Simulation summary

- TiSnSi2O8 in P3, trigonal: RPBE calculated smallest direct gap 3.544 eV
- CaSnS2 in R-3m, rhombohedral: DFT-HSE06 calculated smallest direct gap 1.778 eV
- rutile nickel(II) fluoride in P42/mnm, tetragonal, +1.6% biaxial strain in the (001) plane, other dimensions held: DFT-r2SCAN calculated smallest direct gap 3.040 eV; vs experiment: unstrained NiF2 (P42/mnm): band gap = 9.0 eV
- zincblende aluminium phosphide in F-43m, cubic, -1.6% biaxial strain in the (111) plane: DFT-PBEsol calculated smallest direct gap 3.167 eV; vs experiment: unstrained AlP (zincblende, F-43m): smallest direct gap = 3.63 eV (at zone centre, extrapolated to 0 K)
- rutile TiO2 in P42/mnm, +1.5% uniaxial strain along [001]: DFT-r2SCAN calculated smallest direct gap 2.201 eV; vs experiment: unstrained TiO2 (rutile, P42/mnm): smallest direct gap = 3.2 eV
- ordered Sc0.5Al0.5N in P3m1, trigonal, on the lattice of ScGaN2: DFT-PBE calculated smallest direct gap 3.194 eV
- zincblende zinc(II) selenide in F-43m, cubic: GW (G₀W₀@PBEsol) calculated smallest direct gap 2.277 eV; vs experiment: band gap = 2.58 eV (298 K, direct)
- ordered Mg0.25Zn0.75S in P3m1, trigonal: DFT-HSE06 calculated smallest direct gap 3.590 eV; vs experiment: Mg0.25Zn0.75S (alloy, P63mc): band gap = 3.95 eV (film, 300 K, optical transmission)